DFT results

LaBiAl2O6 (P-3m1) was studied in GGA-PBE, where its cell volume per atom equals 13.5 Å³/atom.

monoclinic Re1 Se4 Sn1 (P2/m) (at 0.5 gigapascals) was studied in rev-vdW-DF2, where its cell volume per atom equals 22.7 Å³/atom.

Within PET-OMat-S (machine-learned potential), rhombohedral Ge3 Hf3 N8 (R3) is found to have a cell volume per atom of 13.6 Å³/atom.

orthorhombic CuAlCl4 (cuprous aluminum tetrachloride) (Cmmm) was studied in PET-OMat-S (machine-learned potential) (remark: doubtful: it relaxed to a cell whose proportions differ from the given one's by over 8%), where its cell volume per atom equals 23.0 Å³/atom. In experiments on CuAlCl4 (Pna21), the volume is 25.06 Å³/atom (293 K, diffraction).

Within SevenNet-l3i5+D3(BJ) (machine-learned potential), orthorhombic Ag3PS4 (silver thiophosphate) (Pmn2_1) is found to have a cell volume per atom of 21.1 Å³/atom. As measured, Ag3PS4 (Pmn21) has a volume of 21.32 Å³/atom (diffraction).

Within PET-OMAD-S (machine-learned potential), Cs2GeCl3I3 (R3m) (+0.75% uniaxial strain along [0001]) is found to have a cell volume per atom of 36.6 Å³/atom.

rhombohedral Fe3 Ru1 Si4 (R3) was studied in PET-OMat-S (machine-learned potential), where its cell volume per atom equals 11.6 Å³/atom.

Within GGA-PBE, cubic SnO2 (tin dioxide) (Fd-3m) is found to have a cell volume per atom of 29.5 Å³/atom. Measurements on SnO2 (P42/mnm) find a volume of 11.91 Å³/atom (diffraction).

trigonal S1 Se7 Sn4 (P3m1) was studied in PBE+D3(BJ), where its cell volume per atom equals 24.0 Å³/atom.

hexagonal Ir11 Ni1 (P-6m2) (uniaxially strained by -1.2% along [1-100]) was studied in SevenNet-l3i5 (machine-learned potential), where its cell volume per atom equals 14.3 Å³/atom.

orthorhombic O8 Si1 Sn3 (Cmmm) was studied in PW91, where its cell volume per atom equals 11.6 Å³/atom.

tetragonal Hg1 Mg1 Te4 Zn2 (P-4m2) was studied in r²SCAN, where its cell volume per atom equals 31.5 Å³/atom.